Calculations on rock-salt NaBr in Fm-3m (+2% uniaxial strain along [110]) with PET-OMAD-S+D3(BJ) (machine-learned potential) yield a mean atomic volume of 24.7 Å^3/atom. Experimentally, unstrained NaBr (Fm-3m) has a volume of 26.65 Å³/atom (305 K, diffraction).
With optB86b-vdW, we obtain for HfS in I41md a mean atomic volume of 17.0 Å^3/atom.
Calculations on ScTiPd2 in P4/mmm with HSE06 (remark: doubtful: it includes the strain energy of another functional's geometry) yield a formation enthalpy of -0.78 eV atom⁻¹.
With AM05, we obtain for Mo2N in R-3m (at 8 GPa) a mean atomic volume of 11.5 Å^3/atom. Measurements on Mo2N (I41/amd) at ambient pressure find a volume of 11.76 Å³/atom (diffraction).